Calculated properties

Calculations on NaCl-type strontium oxide (structure from r2SCAN relaxation) with r2SCAN with independent particles and HSE06's gap yield an optical dielectric constant of 3.33. As measured, it has an electronic permittivity of 3.31 (NaCl type).
With r2SCAN with independent particles and HSE06's gap, we obtain for double perovskite barium magnesium tungstate (structure from r2SCAN relaxation) an optical dielectric constant of 4.35.
Calculations on rocksalt ytterbium monosulfide with B3LYP yield an optical dielectric constant of 5.87.
With B3LYP, we obtain for chalcopyrite silver gallium sulfide (I-42d) an optical dielectric constant of 5.79. In experiments on AgGaS2 (I-42d), the electronic permittivity is 5.7 (chalcopyrite).
With r2SCANh, we obtain for sphalerite zinc selenide an optical dielectric constant of 6.06. Experiment gives it an electronic permittivity of 5.9 (cubic).
With PBEsol, we obtain for rocksalt cesium fluoride (Fm-3m) (structure from r2SCAN relaxation) (remark: on the structure from r²SCAN) an optical dielectric constant of 2.39. Experiment gives it an electronic permittivity of 2.16 (293 K).
With PBE+D3, we obtain for wurtzite cadmium selenide an optical dielectric constant of 7.54. Experimentally, CdSe (P63mc) has an electronic permittivity of 6.2.
Calculations on wulfenite (PbMoO4) (I41/a) with HSEsol yield an optical dielectric constant of 4.72.
With BLYP, we obtain for perovskite KZnF3 (Pm-3m) an optical dielectric constant of 2.35. Measurements on it find an electronic permittivity of 2.17 (single crystal, infrared reflectivity at room temperature).
With r2SCAN+rVV10 with independent particles and r2SCAN+rVV10's gap, we obtain for rocksalt strontium selenide (r2SCAN+rVV10 optimized structure) an optical dielectric constant of 5.00. In experiments on SrSe (Fm-3m), the electronic permittivity is 4.8 (rock-salt).
With BLYP, we obtain for fluorite calcium fluoride an optical dielectric constant of 2.23. As measured, CaF2 (Fm-3m) has an electronic permittivity of 2.044 (fluorite, 200 K).
With r2SCAN with independent particles and HSE06's gap, we obtain for rocksalt europium telluride (HSE06-optimized structure) an optical dielectric constant of 6.68. In experiments on EuTe (Fm-3m), the electronic permittivity is 5.75.
Calculations on B1 silver bromide with PBEsol yield an optical dielectric constant of 6.54. Experiment gives AgBr (Fm-3m) an electronic permittivity of 4.6 (from n squared).
Calculations on monoclinic BaGa2Si2O8 (C2/c) with PBEsol yield an optical dielectric constant of 2.89.
With RPBE, we obtain for wurtzite aluminum nitride (P6_3mc) an optical dielectric constant of 4.57. Measurements on AlN (P63mc) find an electronic permittivity of 4.6.
With r2SCANh, we obtain for cubic BaF2 (Fm-3m) an optical dielectric constant of 2.22. As measured, it has an electronic permittivity of 2.09.
Calculations on malayaite (CaSnSiO5) with RPBE yield an optical dielectric constant of 3.45.
Calculations on γ-copper(I) bromide with RPBE yield an optical dielectric constant of 5.76. As measured, it has an electronic permittivity of 4.4 (optical dielectric constant).
With r2SCAN+D3, we obtain for orthorhombic potassium metavanadate (Pbcm) an optical dielectric constant of 3.21.
Calculations on tetragonal silver indium selenide (r2SCAN+rVV10 optimized structure) with r2SCAN+rVV10 with independent particles and HSE06's gap yield an optical dielectric constant of 7.61. In experiments on it, the electronic permittivity is 7.2 (298 K).
With PBE+D3, we obtain for monoclinic barium pentatitanate (P2_1/c) an optical dielectric constant of 5.92.
Calculations on cubic perovskite strontium titanate with revPBE yield an optical dielectric constant of 6.29. Experiment gives it an electronic permittivity of 5.2 (perovskite).
With r2SCAN, we obtain for tetragonal bismuth oxyselenide (I4/mmm) an optical dielectric constant of 11.0. When it is measured, the electronic permittivity is 13.3 (single crystal, in the basal plane, infrared reflectivity fit).
Calculations on Ca2AlTaO6 (P21/c) with RPBE yield an optical dielectric constant of 4.27.